| compound | symmetry | case | experiment | method | volume [Å³/atom] |
|---|---|---|---|---|---|
| tetragonal Ti4CrFe3 | P4/mmm | - | - | r2SCAN | 12.9 |
| monoclinic ordered SnS1.5Se0.5 | C2/m | (001) biaxial strain, ε = +2% | - | CHGNet 0.3.0+D3(BJ) (machine-learned potential) | 23.3 |
| Mo3Pt5 | P4/mmm | - | - | r²SCAN+D3(BJ) | 15.0 |
| rhombohedral InCuS | R-3m | - | - | PBEsol | 21.6 |
| monoclinic Pb2MgMoO6 | C2/m | - | - | AM05 | 12.5 |
| orthorhombic RaSr2RhO5 | Immm | - | - | PBEsol | 15.1 |
| IrAg | Pm-3m | - | - | LDA | 14.9 |
| trigonal Co2Al3 | P-3m1 | - | - | WC | 13.5 |
| orthorhombic KNbS3 | Amm2 | uniaxial [001] strain of -1.2% | - | LDA | 21.9 |
| cubic InCuSb | F-43m | - | - | WC | 21.7 |
| Pt2Pd3Cu | P4/mmm | +1.6% uniaxial strain along [100] | - | EAM (force field) | 14.3 |
| tetragonal CaRuO4 | I41/amd | (001) biaxial strain, ε = -1% | - | MACE-MPA-0 (machine-learned potential) | 15.1 |
| Co3Ni5Ge4 | P3m1 | - | - | SevenNet-l3i5 (machine-learned potential) | 11.7 |
| Ca3SiO | Pnma | - | volume 20.98 Å³/atom (diffraction) | HSE06 | 20.9 |
| KScBi2O6 | R3 | - | - | TM | 15.0 |
| rhombohedral Ti2Co3Ir | R-3m | - | - | PET-OMAD-S (machine-learned potential) | 12.7 |